[r2SCAN] orthorhombic Sr2CaWN4 in Pmn21: electron density of states mass = 2.1 m_e, effective density of conduction states at 300 K = 7.6e+19 per cm³, distance to the next conduction band = 0.16 eV, hole mass = 1.8 m_e, hole density of states mass = 1.9 m_e, effective density of valence states at 300 K = 6.4e+19 per cm³
[r2SCAN] Sc2ZrNbN4 in P2/m: bulk modulus = 252 GPa
[r2SCAN] hexagonal Sc8NiIn3 in P63mc: electrons per atom (filled shells, Sc 3d) = 1.8, band centre from the Fermi level (filled shells, Sc 3d) = -1.52 eV, electrons per atom (filled shells, Ni 3d) = 8.8, band centre from the Fermi level (filled shells, Ni 3d) = -2.41 eV, electrons per atom (filled shells, In 5s) = 1.3, band centre from the Fermi level (filled shells, In 5s) = -6.10 eV
[r2SCAN] ZnGa2Sn2 in P4/mbm: permittivity at 633 nm (ε1) = -35, permittivity at 633 nm (ε2) = 16
[r2SCAN] scheelite europium vanadate: elastic constant (C11) = 224 GPa, elastic constant (C12) = 111 GPa, elastic constant (C13) = 95.8 GPa, elastic constant (C33) = 196 GPa, elastic constant (C44) = 59.5 GPa, elastic constant (C66) = 69.4 GPa
[r2SCAN] tetragonal BaAg4Au8 in I4/mmm: plasma frequency = 4.63 eV, rms Fermi velocity = 8.75 ×10⁵ m/s, resistivity times mean free path = 21.1 ×10⁻¹⁶ Ω m², lowest plasma frequency = 4.56 eV, highest plasma frequency = 4.66 eV, resistivity times mean free path along best axis = 21.0 ×10⁻¹⁶ Ω m²
[HSE06] inverse weberite ZnFeF5·2H2O: theoretical band gap = 4.74 eV
[r2SCAN] tetragonal Y5AuZn4 in P4/mmm: electrons per atom (filled shells, Y 4d) = 2.4, band centre from the Fermi level (filled shells, Y 4d) = -1.88 eV, electrons per atom (filled shells, Au 5d) = 9.6, band centre from the Fermi level (filled shells, Au 5d) = -5.14 eV, electrons per atom (filled shells, Zn 3d) = 9.9, band centre from the Fermi level (filled shells, Zn 3d) = -7.20 eV
[r2SCAN] hexagonal Ni2TaAl in P63/mmc: mean Bader charge (Ni) = -1.61 e, mean Bader charge (Ta) = 1.31 e, mean Bader charge (Al) = 1.91 e
[r2SCAN] NaInP2O7 in P21/c: electron mass (along c) = 0.47 m_e, electron mass (along b) = 0.50 m_e, electron mass (normal to the bc plane) = 0.55 m_e
[r2SCAN] orthorhombic V3Fe2Pt3 in Immm: absorption of a small sphere in water (400 to 700 nm) = 9.2 μm²/μm³, absorption of a small sphere in water (700 to 1350 nm) = 4.4 μm²/μm³
[r2SCAN] B2 TaRu in Pm-3m: absorption of a small sphere in water (400 to 700 nm) = 8.1 μm²/μm³, absorption of a small sphere in water (700 to 1350 nm) = 7.5 μm²/μm³
[HSE06] Cu2IrO5 in C2/c: electron mass in the lightest direction = 1.3 m_e, electron mass in the heaviest direction = 2.9 m_e, electron density of states mass = 1.8 m_e, effective density of conduction states at 300 K = 5.9e+19 per cm³, hole mass = 1.9 m_e, hole mass in the lightest direction = 1.4 m_e
[r²SCAN+SOC] tetragonal Sr4SiP4 in P42/nmc: valence spin splitting = 0.00 meV, valence spin splitting coefficient α = 0.00 eV Å, conduction spin splitting = 0.00 meV, conduction spin splitting coefficient α = 0.00 eV Å
[r2SCAN] orthorhombic ZrFeNi in Imma: mean Bader basin volume (Zr) = 14.3 Å³, mean Bader basin volume (Fe) = 14.0 Å³, mean Bader basin volume (Ni) = 14.8 Å³
[r2SCAN] monoclinic Mg3Au7 in C2/m: colour CIELAB (L*) = 89, colour CIELAB (a*) = 1, colour CIELAB (b*) = 6, colour CIELAB (C*) = 6
[r²SCAN+U] SrGe2VO7 in C2: formation energy = -2.33 eV per atom
[HSE06] monoclinic Na2Sb2(C2O4)F6 in C2/c: theoretical band gap = 4.63 eV
[r²SCAN+rVV10] Tl4Ce3NpS8 in R-3m: energy above hull = 1 meV/atom, cohesive energy = 4.88 eV/atom, density = 6.45 g/cm³, formation energy with spin-orbit coupling = -1.578 eV/atom
[r2SCAN] Ti5NbRh4 in P4/mmm: absorption of a small sphere in water (400 to 700 nm) = 12 μm²/μm³, absorption of a small sphere in water (700 to 1350 nm) = 5.0 μm²/μm³
[r2SCAN] orthorhombic La3Pt2Ag2Ge4 in Immm: shear modulus = 37.1 GPa, Young's modulus = 98.7 GPa, Poisson ratio = 0.33, density = 8.96 g/cm³, hydrostatic bulk modulus = 95.0 GPa, universal anisotropy index = 0.14
[r2SCAN] ScIr3B2 in P6/mmm: states at the Fermi level per eV per atom of its element (Sc 3d) = 0.33, states at the Fermi level per eV per atom of its element (Ir 5d) = 0.12, states at the Fermi level per eV per atom of its element (B 2p) = 0.043
[r2SCAN] orthorhombic Y3Ni4Si4 in Immm: states at the Fermi level = 0.61 per eV per atom
[r2SCAN] hexagonal Hf3Nb2Ge3 in P63/mcm: field gradient Vzz (Hf) = -13.0 ×10²¹ V/m², field gradient's asymmetry (Hf) = 0.33, quadrupole coupling size (Hf) = 1061 MHz, highest NQR line (Hf) = 225 MHz, field gradient Vzz (Nb) = -4.30 ×10²¹ V/m², field gradient's asymmetry (Nb) = 0.00
[r2SCAN] cubic ReAl12 in Im-3: shear modulus = 85.7 GPa, Young's modulus = 202 GPa, Poisson ratio = 0.18, density = 4.04 g/cm³, hydrostatic bulk modulus = 105 GPa, universal anisotropy index = 0.02; vs experiment: density = 3.97 g/cm³ (X-ray)
[r2SCAN] alpha-titanium: plasma frequency = 3.97 eV, rms Fermi velocity = 3.62 ×10⁵ m/s, resistivity times mean free path = 11.8 ×10⁻¹⁶ Ω m², lowest plasma frequency = 3.86 eV, highest plasma frequency = 4.17 eV, resistivity times mean free path along best axis = 10.2 ×10⁻¹⁶ Ω m²; vs experiment: plasma energy = 2.52 eV (Drude fit by eye to infrared optical constants)
[HSE06] CoGa2S4 in I-4: theoretical band gap = 3.10 eV
[r2SCAN] TlRu(HF2)F4 in P1: field gradient Vzz (H) = 0.90 ×10²¹ V/m², field gradient's asymmetry (H) = 0.26, quadrupole coupling size (H) = 0.062 MHz, highest NQR line (H) = 0.051 MHz
[r2SCAN] trigonal FrZn2F6 in P-31m: plasma frequency = 0.38 eV, rms Fermi velocity = 0.46 ×10⁵ m/s, resistivity times mean free path = 185 ×10⁻¹⁶ Ω m², lowest plasma frequency = 0.19 eV, highest plasma frequency = 0.44 eV, resistivity times mean free path along best axis = 136 ×10⁻¹⁶ Ω m²
[r2SCAN] orthorhombic BaRhIn3 in Cmmm: states at the Fermi level per eV per atom of its element (Ba 5d) = 0.36, states at the Fermi level per eV per atom of its element (Rh 4d) = 0.52, states at the Fermi level per eV per atom of its element (In 5s) = 0.043, states at the Fermi level per eV per atom of its element (In 5p) = 0.35
[r²SCAN+rVV10] monoclinic Rb2CaUTe4 in P2/m: magnetic moment = 0.00 μB per atom
[r²SCAN+rVV10] rhombohedral RbYIn2Cl6 in R3: theoretical least direct gap = 3.77 eV